crystal  symmetry  system  method  remark  result  experiment
α-NaFeO2-type SrHfN2  R-3m  compare: structure  PBE against the same structure  -  PBE energy relative to the lower-energy structure reported in the trial 25 meV atom⁻¹  -
defect chalcopyrite HgGa2S4  I-4  wavelength: 2090  crystal optics for second-harmonic generation (r²SCAN+rVV10's bands, shifted to HSE06's gap)  -  Δn at 2090 nm 0.057; short-wavelength phase-matching limit of the SHG output 773 nm  size of the birefringence = 0.06 (defect chalcopyrite, approximate)
La2O2(SO4)  C2/c  -  PET-MAD corrected by r²SCAN, by classical dynamics at 300 K  -  linear thermal expansion coefficient at 300 K from molecular dynamics with a DFT-corrected potential 12.9 ×10⁻⁶ K⁻¹  -
hexagonal Ga2TiBr6  P63mc  -  r²SCAN+D4  -  calculated bandgap 1.61 eV  -
rhombohedral LiMnVO5  R3  -  r²SCAN+U  -  calculated bandgap 1.70 eV  -
monoclinic Rb2TlAuS2  C2/c  -  Slack's formula on PBEsol's elastic constants  -  κ_L (Slack, 300 K) 0.0 W/mK  -
Li5Fe2Cr3O10  C2/m  -  GGA-PBE  -  volumetric mass density 4.36 g/cm^3; decomposition energy ΔE_d (compound minus competing phases) 19 meV atom⁻¹; E_coh 4.93 eV/atom  -
tetragonal TiIr  -  -  r²SCAN  -  compression modulus 246 GPa  -
Tl2GaF5  P21/m  -  GGA-PBE  -  volumetric mass density 5.80 g/cm^3; decomposition energy ΔE_d (compound minus competing phases) 6 meV atom⁻¹; E_coh 3.79 eV/atom  -
monoclinic NaSrTiRuO6  C2/m  -  r²SCAN+rVV10  -  volumetric mass density 5.15 g/cm^3; decomposition energy ΔE_d (compound minus competing phases) 5 meV atom⁻¹; E_coh 5.65 eV/atom  -
K3MnCrO8  R3m  -  HSE  -  calculated bandgap 2.05 eV  -
CaCrO2  P4/mmm  -  r²SCAN+U  -  maximum local magnetic moment 2.74 μB; μ_0M 0.00 T; energy change from FM to the most stable non-FM ordering -356 meV per magnetic atom  -
monoclinic Ba3PBr3  P21/m  -  r²SCAN  -  modulus of elasticity in shear 12 GPa; elastic modulus (E) 31 GPa  -
triclinic ZnGaSbTe  P1  -  r²SCAN+rVV10  -  net spin moment 0.00 μ_B/atom  -
Fe2Ge2Se7  C2  -  r²SCAN  -  heat of formation -0.28 eV/atom  -
YIr4B4  P42/n  -  GGA-PBE  -  calculated bandgap 0.00 eV  -
monoclinic Pt4Se3Br2  C2/c  -  r²SCAN+rVV10  -  volumetric mass density 9.47 g/cm^3; decomposition energy ΔE_d (compound minus competing phases) 48 meV atom⁻¹; E_coh 4.26 eV/atom  -
trigonal In2S  P-3m1  -  r²SCAN+rVV10  -  calculated bandgap 0.00 eV  -
orthorhombic CaSnO3  Pnma  -  GGA-PBE  -  compression modulus 143 GPa  bulk modulus = 163 GPa
orthorhombic Li3Al3Se4S2  Fdd2  -  r²SCANh  -  calculated bandgap 4.24 eV  -
Zr2N2Te  I4/mmm  compare: structure  GGA-PBEsol  -  V_PBEsol 16.94 Å³/atom; PBEsol formation enthalpy ΔH_f at 0 K -1.453 eV/atom  -
trigonal Li4UZrN4  P-3m1  -  r²SCAN  -  heat of formation -1.18 eV/atom  -
orthorhombic Ba4MnO5  Pmmn  -  GGA-PBE  -  volume 19.4 Å³/atom  -
orthorhombic Li2CdSiS4  Pmn21  -  HSE  -  calculated smallest direct band-gap energy E_g,dir 3.89 eV  band gap = 3.76 eV
NaOsO3  R-3c  -  r²SCAN  -  volumetric mass density 7.95 g/cm^3; decomposition energy ΔE_d (compound minus competing phases) 14 meV atom⁻¹; E_coh 4.98 eV/atom  -
orthorhombic Rh2Ga  Pnma  -  GGA-PBE  -  volume 14.1 Å³/atom  -
PdF2-type NiF2  -  -  r²SCAN+U  -  largest altermagnetic band splitting 0.15 eV; mean altermagnetic band splitting 0.026 eV; stabilization energy of the best altermagnetic state over the best non-altermagnetic state 0.2 meV per magnetic atom  -
orthorhombic LaMo2Re2Si2  Cmmm  -  r²SCAN  -  net spin moment 0.00 μ_B/atom  -
monoclinic PtS2  P21/c  -  r²SCAN+D4  -  heat of formation -0.40 eV/atom  PtS2 (P-3m1): formation enthalpy = -108.8 kJ/mol
Na3Nb5O10  Amm2  -  r²SCAN  -  calculated bandgap 0.00 eV  -
tetragonal HeCoF3  P4/mbm  -  HSE  -  heat of formation -1.77 eV/atom  -
monoclinic Li2RuO3  C2/m  -  r²SCAN  the magnetic order is undecided  net spin moment 0.33 μ_B/atom  -